tetragonal Cd2SnSiAs4 in No. 82, (001) slab, top layer half a plane of As, then CdSi and, on the other side, top layer half a plane of As, then CdSn by r2SCAN+rVV10 → mean surface energy 0.88 J/m², mean tensile surface stress averaged over directions 1.1 N/m
4H-silicon carbide, vacancy–Cl complex (V_Si–Cl_C) by HSE06 (remark: v_Si(-4) may not be converged; v_Si can rearrange into a lower defect) → binding energy (positive if they attract) (Fermi level at the conduction band's bottom) 5.36 eV
trigonal diyttrium carbide in No. 164 by r2SCAN+rVV10 → nearest neighbours (Y–C) 2.48 Å
tetragonal SiS2 in I-42d by r2SCAN with HSE06 band edges → p type limit above valence band -0.09 eV, n type limit below conduction band -0.10 eV
cubic yttrium oxide, vacancy–Zr complex (V_O–Zr_Y) by HSE06 (remark: shallow levels aren't counted) → highest stable charge 3 e, lowest stable charge -2 e
tetragonal iron trigallide in No. 136, substitutional Al on the Ga site (Al_Ga), 8j site at (0.34, 0.34, 0.26), most favorable growth conditions for the defect by r2SCAN with HSE06 band edges → formation energy with Fermi level at valence band top (charge 0) -0.01 eV, formation energy with Fermi level at valence band top (charge -2) 2.47 eV
2H-indium arsenide, substitutional Zr on the In site (Zr_In) by r2SCAN+rVV10 with HSE06 band edges → transition level above valence band (+1/0) 0.46 eV, transition level below conduction band (+1/0) 0.00 eV
tetragonal CuIn2AsSe2 in No. 119, (103) slab, top layer Se, then As, Se and CuIn2 by r2SCAN+rVV10 → work function 6.16 eV
monoclinic Pr(HF)(BF4)2F in No. 11, (10-1) slab, top layer F (out of 4 F), then F (out of F2B), H, FB (out of F2B), 3 F (out of 4 F) and FB by r2SCAN → outer atoms move out from slab middle (F) -1.60 Å
Ba2YGaTe5 in Cmc21, Si on Ga's site by r2SCAN+rVV10 with HSE06 band edges (remark: further charges may be stable) → transition level above valence band (+1/0) 0.68 eV, transition level below conduction band (+1/0) 0.40 eV
trigonal Ti2SnO6 in No. 162, substitutional Fe on the Sn site (Fe_Sn) by r2SCAN with HSE06 band edges (remark: further charges may be stable) → unpaired electrons (charge -1) 5, unpaired electrons (charge -2) 4
zinc-blende ZnSe, interstitial F diffusion, 1- charge state by HSE06 (remark: this method missed its lab check) → migration barrier (in all three dimensions) 1.23 eV
monoclinic ordered SrIn0.5Al1.5 in No. 8, (20-1) slab, top layer Sr, then Al and Al and, on the other side, top layer Sr, then Al and In by r2SCAN → mean surface energy 0.66 J/m², mean tensile surface stress averaged over directions 0.8 N/m
monoclinic Sc2Mn3Ru in No. 12, (110) slab, top layer half a plane of Mn, then Sc by r2SCAN → tensile surface stress averaged over directions 0.9 N/m
SrTi2O5 in Cmcm, (010) surface, ending in 2 O over Sr, from the bulk band edges by r2SCAN → ionization potential 6.05 eV
orthorhombic Ta2S in No. 57, neutral S-site vacancy (V_S), 8e site (0.41, 0.73, 0.6), under S-rich conditions by r2SCAN → defect formation energy 3.16 eV
Mg2HgS3 in Fdd2, Mg on Hg's site, in the growth that favours it most by r2SCAN with HSE06 band edges → formation energy with Fermi level in mid gap -0.04 eV
tetragonal zircon bismuth vanadate by r2SCAN → volume 14.3 Å³ per atom [expt.: volume = 14.63 Å³/atom (diffraction)]
triclinic PdTeI2 in No. 2 by HSE06 → computed layer band gap 1.07 eV
AgC6F5 in Cmcm, S on F's site, site 8g at 0.24 0.4 0.25, in the growth that favours it most by r2SCAN+rVV10 with HSE06 band edges → formation energy with Fermi level at valence band top (charge +1) 1.00 eV, formation energy with Fermi level at valence band top (charge 0) 1.08 eV, formation energy with Fermi level at valence band top (charge -1) 2.82 eV
h-boron nitride in No. 194, N–Al complex (N_B–Al_B) by HSE06 (remark: some electrons of Al_B–N_B(-2) may be the host's own; the host may rearrange around Al_B–N_B(-2); some electrons of Al_B(-2) may be the host's own; the host may rearrange around N_B(-1)) → binding energy (positive if they attract) (Fermi level at the conduction band's bottom) 0.53 eV
monoclinic zirconia in No. 14, Si–Cl complex (Si_Zr–Cl_O) by PBE0 (remark: some electrons of Si_Zr(-2) may be the host's own) → binding energy (positive if they attract) (Cl_O(+1) + Si_Zr(-2) → Cl_O–Si_Zr(-1)) 1.35 eV
triclinic InSe3 in No. 1, substitutional As on the Se site (As_Se), Wyckoff position 1a (0.98, 0.73, 0.35) by r2SCAN+rVV10 with HSE06 band edges (remark: further charges may be stable) → transition level above valence band (0/-1) 0.39 eV, transition level below conduction band (0/-1) 1.01 eV
TeSe2 in C2, neutral Te vacancy, Te-rich by r2SCAN+rVV10 (remark: ends as Se on Te's site beside a vacancy of Se) → defect formation energy 1.40 eV
tetragonal ZrIn3 in No. 139, (114) slab, top layer ZrIn3, then ZrIn3 by r2SCAN → work function 4.09 eV
monoclinic BaCaCuO3 in No. 12, (11-1) slab, top layer Ba, then O by r2SCAN → moment within spheres of topmost atoms (Cu) 0.27 μB
9R-barium ruthenate in No. 166, (10-11) slab, top layer half a plane of BaO, then Ba by r2SCAN → tensile surface stress averaged over directions 0.6 N/m
monoclinic HfO2 in P21/c, La on Hf's site next to interstitial Li by HSE06 (remark: the host may rearrange around La_Hf(+2)) → binding energy (positive if they attract) (Fermi level at the host's own trapped hole's level) -0.04 eV
triclinic CaZnSi3O8 in No. 2, neutral Zn-site vacancy (V_Zn), Zn-rich by r2SCAN → defect formation energy 7.36 eV
trigonal TmAcWO6 in No. 149, substitutional Mn on the W site (Mn_W) by HSE06 (remark: 4f levels left out) → transition level above valence band (+2/+1) 0.03 eV, transition level below conduction band (+2/+1) 4.65 eV, transition level above valence band (+1/0) 0.51 eV, transition level below conduction band (+1/0) 4.16 eV, transition level above valence band (0/-2) 1.43 eV, transition level below conduction band (0/-2) 3.24 eV
tetragonal BaHfN2 in No. 129, N interstitial (N_i), under the most favorable growth conditions for the defect by r2SCAN with HSE06 band edges (remark: further charges may be stable) → formation energy with Fermi level in mid gap 2.58 eV
orthorhombic scandium(III) selenide in No. 70, neutral Se-site vacancy (V_Se), 16e site (0.37, 0.12, 0.12), under Se-rich conditions by r2SCAN → unrelaxed formation energy 4.25 eV, change of net moment 0.0 μB